DFT results

We ran HISS on Li3VSe2Te2 in Cmm2 and found that its average electron effective mass is 2.03 m0.
We ran GGA-PBEsol on Ir2InGa in P4/mmm and found that its C13 is 182.0 GPa, its C33 is 287.5 GPa, its C44 is 80.90 GPa, its Drude ħω_p (rms average over x, y and z) is 6.166 eV, its basal-plane Drude plasma energy ħω_p is 5.788 eV and its Drude ħω_p (c-axis component) is 6.860 eV.
When C1 S1 Sc1 Y1 in P-6m2 is calculated with HSE, the E_f is -1.47 eV per atom.
We ran GGA-PBEsol on Ga4 Hg1 S1 Sb4 in R3m and found that its lowest ω_opt(Γ) (< 0 if imaginary) is 23.46 cm-1.
When Ca1 Ge1 Zn1 in P4/nmm is calculated with vdW-DF-cx, the E_f is -0.55 eV per atom.
We ran r²SCAN on C3 Nb1 Ta4 V1 in P3m1 (remark: doubtful: the k-mesh, or the interpolation on it, may be too coarse) and found that its mean density of states in a window of roughly ±0.2 eV centred on E_F is 0.286 states/eV per atom.
When Cl1 Cs4 I4 Tl1 in I4 is calculated with PET-OMat-S (machine-learned potential), the Debye temperature from elastic wave velocities is 87.82 K.
When hafnium(IV) oxide in Pca21 (biaxially strained by -1% in the (001) plane) is calculated with r²SCAN (remark: without LO-TO splitting), the highest Γ-point phonon frequency is 756 cm-1. Measurements on unstrained HfO2 (P21/c) find a highest zone-centre phonon of 773 cm⁻¹ (Raman scattering).
When wurtzite beryllium monosulfide is calculated with GGA-PBEsol, the cell volume per atom is 14.2 Å³/atom.
We ran GGA-PBEsol on Au1 Cu1 In1 Zr1 in F-43m (in the unit cell of ZrIrCuIn) and found that its electrical resistivity at 300 K is 23.8 μΩ-cm.
When Co2 Ge1 La1 P1 in I4mm is calculated with r²SCAN, the density is 7.333 g cm⁻³, the average nearest-neighbor distance ⟨d_NN⟩ is 2.437 Å, the a-axis length is 4.032 Å, the lattice parameter c is 10.04 Å and the average La-site bond length (12 nearest neighbors) is 3.171 Å.
When F2 O3 Te2 in P-1 is calculated with rVV10, the lowest ω_opt(Γ) (< 0 if imaginary) is 69.70 cm-1.
We ran GGA-PBEsol on Ga1 N5 Y4 in Immm (remark: without LO-TO splitting) and found that its highest Γ-point phonon frequency is 604 cm-1.
When Mo1 N1 V1 in P31m is calculated with HISS, the calculated bandgap is 0.00 eV.
We ran PBEsol+D3 on 2H-carborundum (under uniaxial strain of +0.5% in the [11-20] direction) and found that its cell volume per atom is 10.4 Å³/atom. Measurements on unstrained SiC (P63mc) find a volume of 10.34 Å³/atom (diffraction).
When Au3 Bi2 H3 La3 Sb1 in R3 is calculated with HSE, the E_f is -0.76 eV per atom.
When Ba1 O6 Se2 Sr1 in R-3 is calculated with r2SCANh, the calculated bandgap is 5.49 eV.
When ordered Hg0.5Zn0.5Se in P3m1 is calculated with GGA-PBEsol, the cell volume per atom is 25.5 Å³/atom.
When Cd4SSe2Te in R3m is calculated with r²SCAN, the cell volume per atom is 29.4 Å³/atom.
When La3ZnCd2 in P4/mmm is calculated with PET-MAD-S 1.6 (machine-learned potential), the lowest ω_opt(Γ) (< 0 if imaginary) is 46.86 cm-1.
When Cu1 Ni1 P1 in P4/nmm is calculated with PBEsol+DMFT, the maximum PM-phase persistent d-shell moment is 0.064 μ_B, the maximum instantaneous local moment of a d shell is 0.986 μ_B and the QP mass enhancement is 1.159.
When CaLaAuNi in Amm2 is calculated with PET-OMat-S (machine-learned potential), the E_f is -0.52 eV per atom.
When Cu2 Ta1 in I4/mmm is calculated with r²SCAN (remark: doubtful), the basal-plane ρ_e-ph at room temperature is 17.42 μΩ-cm, the dimensionless electron–phonon coupling λ_el-ph is 0.915 and the mean free path of electrons at room temperature is 3.530 nm.
When Cd1 Mg4 O6 Zn1 in P-3m1 is calculated with M06-HF, the calculated min. direct gap is 11.64 eV.
We ran r²SCAN on ordered AlP0.8Sb0.2 in R3m and found that its cell volume per atom is 22.1 Å³/atom.
When Nowotny–Juza LiMgAs is calculated with PET-OMat-S (machine-learned potential), the cell volume per atom is 19.9 Å³/atom.
We ran PET-OMat-S (machine-learned potential) on Cd1 Ge2 Mg1 P4 in I-4 and found that its bulk modulus K is 63 GPa.
When Hf3ZrPb8 in Cm is calculated with vdW-DF-cx, the calculated bandgap is 0.00 eV.
We ran DFT-LDA on ordered RuGa0.5Al0.5 in Fm-3m and found that its cell volume per atom is 13.0 Å³/atom.
We ran r²SCAN on Ni1 Si2 Y1 Zn1 in I-4m2 and found that its mean density of states in a window of roughly ±0.2 eV centred on E_F is 0.221 states/eV per atom.
When Ba2 La3 N3 O3 Sr1 in Cm is calculated with HSE (remark: doubtful: it includes the strain energy of another functional's geometry), the ΔE_mix vs. R3m BaLaNO and R3m SrLaNO is 3.750 meV atom⁻¹.
We ran r²SCAN on Al1 As1 B3 N3 in Pm and found that its E_f is -0.60 eV per atom.